DFT results

PBEsol run on rhombohedral ordered Ba0.8Ca0.2Te (#166) finished: bulk modulus B = 34 GPa
PET-MAD-S 1.6 (machine-learned potential) run on monoclinic ruthenium germanide (RuGe2) (#12) finished: ΔEf = -0.22 eV atom⁻¹
EV93 run on tetragonal Na2Fe2OSe2 (#139) finished: electronic density of states near the Fermi level (within about 0.2 eV) = 0.381 states/eV per atom, spin polarization P close to the Fermi level = -81.21 %, maximum site-projected spin moment = 3.471 Bohr magnetons [experimental value: ordered moment = 3 μB (powder, for Fe, 57Fe Mössbauer hyperfine field extrapolated to 0 K)]
LDA run on monoclinic bismuth oxide (BiO2) (#15), +1% uniaxial strain parallel to [001] finished: energy relative to the unstrained structure = 0.501 meV atom⁻¹, uniaxial stress (tension positive) = 1.193 GPa
HSE06 run on monoclinic ordered Hf3Ta0.5Nb0.5Al2 (#12) finished: electronic density of states near the Fermi level (within about 0.4 eV) = 0.639 states/eV per atom, enthalpy of mixing ΔH_mix from the P-3m1 end members Hf3NbAl2 and Hf3TaAl2 = 0.897 meV atom⁻¹
r2SCAN+D3(BJ) run on tetragonal hafnium telluride (HfTe) (#129) finished: mean atomic volume = 24.7 Å³/atom
PBEsol run on MgZrRhCu (F-43m) finished: bulk modulus B = 134 GPa
HSE06 run on Zn2Si (Fm-3m) finished: calculated energy gap = 0.00 eV
HSE06 run on LiYNiSi (F-43m) finished: ΔEf = -0.60 eV atom⁻¹
HSE06+BSE run on monoclinic Cs2HfCl4Br2 (#12) finished: Eb (lowest direct exciton) = 1.688 eV, lowest dipole-allowed exciton energy = 3.688 eV, refractive index at 589 nm including excitonic effects = 1.945
LDA run on orthorhombic indium gallium aluminum antimonide (InGa2Al3Sb6) (#25) finished: mean atomic volume = 29.0 Å³/atom
HSE06+D3 run on Bi2H2ClI3 (P3m1) finished: wavenumber of the lowest-lying optical phonon at the Brillouin zone centre (negative if imaginary) = -147.3 1/cm
SCAN+rVV10 run on Y2SbO2 (I4/mmm), on the lattice of Y2BiO2 finished: electronic density of states near the Fermi level (within about 0.2 eV) = 0.125 states/eV per atom
LDA run on hexagonal ordered ScTe0.5Se0.5 (#187), +1.5% uniaxial strain parallel to [0001] finished: electronic density of states near the Fermi level (within about 0.2 eV) = 0.739 states/eV per atom, mean carrier speed at the Fermi energy = 3.043 10⁵ m/s, uniaxial stress (tension positive) = 1.188 GPa
PBEsol run on HfTiGe2Te2 (P4mm) finished: wavenumber of the lowest-lying optical phonon at the Brillouin zone centre (negative if imaginary) = 97.59 1/cm
PET-OMat-S (machine-learned potential) run on VRuNiAu (Pmmm), on the lattice of VRuPtAu finished: wavenumber of the lowest-lying optical phonon at the Brillouin zone centre (negative if imaginary) = -114.8 1/cm
TASK run on tetragonal MgTl2SiTe4 (#121) finished: calculated smallest direct gap = 1.696 eV
MACE-MPA-0 (machine-learned potential) run on RbCd4P2Sb (R-3m) (remark: without LO-TO splitting) finished: maximum zone-center phonon frequency (no LO-TO splitting) = 235 1/cm
r2SCAN+SOC run on CaZnAl (Imma) finished: mean atomic volume = 20.2 Å³/atom
r²SCAN run on monoclinic NaHTe (#11) (remark: doubtful: two programs disagree under PBEsol) finished: wavenumber of the lowest-lying optical phonon at the Brillouin zone centre (negative if imaginary) = 30.00 1/cm
PBEsol run on orthorhombic ordered In0.8Al0.2P0.8As0.2 (#44) finished: mean atomic volume = 24.8 Å³/atom
LDA run on HgCd3SeTe3 (P3m1) finished: Hill-averaged shear modulus GH = 14.34 GPa, Hill-averaged Young's modulus = 39.05 GPa, elastic stiffness coefficient c11 = 67.03 GPa, elastic stiffness coefficient c12 = 40.27 GPa, elastic stiffness coefficient c13 = 32.65 GPa, elastic stiffness coefficient c33 = 78.66 GPa
r²SCAN run on trigonal GaB2NAs2 (#156), under 1.5 GPa pressure finished: wavenumber of the lowest-lying optical phonon at the Brillouin zone centre (negative if imaginary) = 107.9 1/cm
EAM (force field) run on cubic Zr-Pt-Ni compound ZrPtNi4 (#216), under 5 GPa pressure (remark: without LO-TO splitting) finished: maximum zone-center phonon frequency (no LO-TO splitting) = 432 1/cm